CsCl-type LuPd (Pm-3m) | optB86b-vdW | net magnetic moment μ: 0.00 μB per atom
Cu3N (Pm-3m) | rev-vdW-DF2 (remark: without LO-TO splitting) | ω_max(Γ): 645 1/cm; vs experiment: Cu3N (cubic anti-ReO3, Pm-3m): highest zone-centre phonon = 629.1 cm⁻¹ (film, FTIR reflectivity and transmissivity)
yellow-phase CsSnI3 (Pnma) | PBE0 | unit-cell parameter a: 10.758 angstrom | unit-cell parameter b: 4.786 angstrom | c: 17.947 angstrom; vs experiment: a = 10.35, b = 4.763, c = 17.684 Å (300 K, diffraction, on the paper's own axes)
diamond (C) | revPBE+D3 | highest zone-center phonon frequency with LO-TO splitting: 1314 1/cm; vs experiment: zone-centre LO phonon = 1332 cm⁻¹ (diamond)